Within PBEsol, NiZrSi2 (Pmn2_1, orthorhombic) ((001)-plane biaxial strain: -1%) is found to have a volume per atom of 14 Å³/atom. HfMoSi (Pnma) was studied in CHGNet 0.3.0 (machine-learned potential), where its volume per atom equals 17 Å³/atom. Within PET-MAD-S 1.6 (machine-learned potential), Pb2GeSe3 (P3m1, trigonal) (ordered, space group P3m1, 33% unlike pairs) is found to have a volume per atom of 27 Å³/atom. 1T-PtSe2 (P-3m1) (at 1.5 GPa) was studied in LDA, where its volume per atom equals 19 Å³/atom. When PtSe2 (P-3m1) at ambient pressure is measured, the volume is 20.18 Å³/atom (diffraction). ZnCdMgO3 (P-3m1, trigonal) ((11-20)-plane biaxial strain: +2%) was studied in PBEsol, where its volume per atom equals 11 Å³/atom. Within TPSS, ZnGeN2 (R-3m) is found to have a volume per atom of 10 Å³/atom. Experimentally, ZnGeN2 (Pna21) has a volume of 11.40 Å³/atom (diffraction). Within PBEsol, gallium(III) antimonide (R-3m, rhombohedral) (at a pressure of 2 GPa) is found to have a volume per atom of 22 Å³/atom. Within PET-OMAD-S (machine-learned potential), Ni2La2Mg (P4/mbm, tetragonal) is found to have a volume per atom of 22 Å³/atom. PdPt3GeSi3 (Pm, monoclinic) (uniaxial strain ε = -3.6% along [010]) was studied in PET-OMat-S (machine-learned potential), where its volume per atom equals 16 Å³/atom. Within PBEsol, W2TeO9 (P4/mmm, tetragonal) ((001)-plane biaxial strain: +2%) is found to have a volume per atom of 14 Å³/atom. Within PBEsol, AlCuFe2 (Pmmm, orthorhombic) is found to have a volume per atom of 12 Å³/atom. AuPt (R-3m, rhombohedral) was studied in EAM (force field), where its volume per atom equals 17 Å³/atom. AuScH2F2 (R3m, rhombohedral) was studied in rev-vdW-DF2, where its volume per atom equals 14 Å³/atom. AlGa2As3 (Imm2, orthorhombic) ((001)-plane biaxial strain: +2%) was studied in PET-OMAD-S+D3(BJ) (machine-learned potential), where its volume per atom equals 23 Å³/atom. cubic perovskite cesium triiodogermanate was studied in PBEsol, where its volume per atom equals 40 Å³/atom. Experimentally, CsGeI3 (R3m) has a volume of 42.79 Å³/atom (293 K, diffraction). ordered PbZr0.5Ti0.5O3 (Pmm2, orthorhombic) was studied in PBEsol, where its volume per atom equals 14 Å³/atom. HfO2 (P42/nmc) (-1% biaxial strain in the (001) plane) was studied in PBEsol, where its volume per atom equals 11 Å³/atom. In experiments on unstrained HfO2 (P21/c), the volume is 11.53 Å³/atom (diffraction). Within MACE-MPA-0 (machine-learned potential), ordered Na0.5Li0.5IrO2 (P2/m, monoclinic) is found to have a volume per atom of 11 Å³/atom. zirconium(IV) silicate (P-6m2, hexagonal) was studied in r2SCAN, where its volume per atom equals 23 Å³/atom. In the lab, ZrSiO4 (I41/amd) shows a volume of 10.97 Å³/atom (diffraction). Within PBEsol, ordered In0.25Ga0.5Al0.25Sb (R3m, rhombohedral) is found to have a volume per atom of 30 Å³/atom. FeNi (Pm-3m, cubic) was studied in LAK, where its volume per atom equals 12 Å³/atom. In experiments on FeNi (P4/mmm), the volume is 11.49 Å³/atom (diffraction). Al3Sc3YN7 (R3m, rhombohedral) ((0001)-plane biaxial strain: +1.2%) was studied in PBEsol, where its volume per atom equals 11 Å³/atom. AuLiS (P6_3/mmc, hexagonal) was studied in r²SCAN+SOC, where its volume per atom equals 18 Å³/atom. Measurements on AuLiS (Fddd) find a volume of 18.69 Å³/atom (153 K, diffraction). TaAgP2 (R-3m, rhombohedral) was studied in PBEsol, where its volume per atom equals 17 Å³/atom.